{"formula": "double perovskite MoCoBa2O6", "case": "under biaxial strain of +2% in the (001) plane", "lab value": "unstrained MoCoBa2O6 (Fm-3m): volume = 13.22 Å³/atom (diffraction)", "xc": "r²SCAN", "remark": "doubtful: the cells may differ in a second way, such as a distortion that only some of them made, so their differences needn't come from the stated change", "mean atomic volume [A^3/atom]": 13}
{"formula": "layered perovskite TiLaKO4", "lab value": "volume = 14.20 Å³/atom (298 K, diffraction)", "xc": "CHGNet 0.3.0 (machine-learned potential)", "mean atomic volume [A^3/atom]": 15}
{"formula": "cubic barium zirconate", "case": "under biaxial strain of +0.8% in the (110) plane", "lab value": "unstrained BaZrO3 (Pm-3m): volume = 14.73 Å³/atom (diffraction)", "xc": "PW91", "mean atomic volume [A^3/atom]": 15}
{"formula": "W4V3N7", "sg": "No. 156", "xc": "r²SCAN", "mean atomic volume [A^3/atom]": 10}
{"formula": "Li2Hf2MnF14", "sg": "C2/m", "xc": "PBE+U", "mean atomic volume [A^3/atom]": 14}
{"formula": "W4S3Se5", "sg": "P3m1", "case": "-1% biaxial strain in the (0001) plane", "xc": "PET-OMat-S+D3(BJ) (machine-learned potential)", "mean atomic volume [A^3/atom]": 19}
{"formula": "Cr2WTaP4", "sg": "No. 38", "xc": "r²SCAN", "mean atomic volume [A^3/atom]": 14}
{"formula": "Mo3TaS8", "sg": "No. 187", "case": "under uniaxial strain of +1.5% in the [0001] direction", "xc": "GFN1-xTB (tight binding)", "remark": "doubtful: it relaxed to a cell whose proportions differ from the given one's by over 8%", "mean atomic volume [A^3/atom]": 18}
{"formula": "Cu5Mo2Ti3", "sg": "No. 156", "case": "P = 5 GPa", "xc": "PET-OMat-S (machine-learned potential)", "mean atomic volume [A^3/atom]": 14}
{"formula": "mercury(I) oxide", "sg": "No. 224", "xc": "AM05", "mean atomic volume [A^3/atom]": 22}
{"formula": "ordered KCl0.5Br0.5", "sg": "No. 12", "xc": "optB88-vdW", "mean atomic volume [A^3/atom]": 33}
{"formula": "ordered In0.75Al0.25N", "sg": "No. 6", "xc": "LAK", "mean atomic volume [A^3/atom]": 15}
{"formula": "ZnMg3Si2O8", "sg": "No. 166", "xc": "PBE", "mean atomic volume [A^3/atom]": 10}
{"formula": "Zn3HgMg2S6", "sg": "No. 156", "xc": "r²SCAN", "mean atomic volume [A^3/atom]": 22}
{"formula": "BaAlSi", "sg": "P-6m2", "case": "-1.5% biaxial strain in the (0001) plane", "xc": "PBEsol", "mean atomic volume [A^3/atom]": 26}
{"formula": "NiPt2Fe", "sg": "No. 123", "case": "under biaxial strain of +1% in the (110) plane", "xc": "PBEsol", "mean atomic volume [A^3/atom]": 13}
{"formula": "Al6P4SbAs", "sg": "Cm", "xc": "MACE-MPA-0+D3(BJ) (machine-learned potential)", "mean atomic volume [A^3/atom]": 22}
{"formula": "YInN2", "sg": "R-3m", "xc": "PET-MAD-S 1.6 (machine-learned potential)", "mean atomic volume [A^3/atom]": 13}
{"formula": "PtPd2NiSi4", "sg": "Pm", "case": "+1% uniaxial strain along [010]", "xc": "PET-OMAD-S (machine-learned potential)", "mean atomic volume [A^3/atom]": 14}
{"formula": "TaCuS3", "sg": "No. 38", "lab value": "TaCuS3 (Pnma): volume = 19.80 Å³/atom (diffraction)", "xc": "PBEsol", "mean atomic volume [A^3/atom]": 17}
{"formula": "beta-PdBi", "case": "under biaxial strain of +0.8% in the (100) plane", "lab value": "unstrained PdBi (Cmc21): volume = 20.90 Å³/atom (diffraction)", "xc": "SevenNet-l3i5 (machine-learned potential)", "mean atomic volume [A^3/atom]": 22}
{"formula": "ordered Sn0.875Si0.125", "sg": "No. 156", "xc": "GFN1-xTB (tight binding)", "mean atomic volume [A^3/atom]": 33}
{"formula": "WSeTe", "sg": "No. 156", "xc": "rev-vdW-DF2", "mean atomic volume [A^3/atom]": 23}
{"formula": "strontium bromide iodide", "sg": "No. 129", "case": "P = 1.5 GPa", "xc": "PBE", "mean atomic volume [A^3/atom]": 37}